Sr3NiIrO6 (R-3c): calculated and measured properties

Lattice constant c
- calculated, DFT-r2SCAN: 11.06 Å
- calculated, DFT-PBEsol: 11.23 Å
- calculated, PBE+U: 11.31 Å
- expt.: 11.132 Å (K4CdCl6 type)
- expt.: 11.168 Å (rhombohedral K4CdCl6-type spin chain, powder, 2 K, hexagonal setting, neutron diffraction)

Lattice constant a
- calculated, DFT-r2SCAN: 9.611 Å
- calculated, DFT-PBEsol: 9.472 Å
- calculated, PBE+U: 9.673 Å
- expt.: 9.578 Å (K4CdCl6 type)
- expt.: 9.61 Å (rhombohedral chain structure (K4CdCl6-type), 100 K, hexagonal setting, neutron powder diffraction)
- expt.: 9.619 Å (powder X-ray diffraction)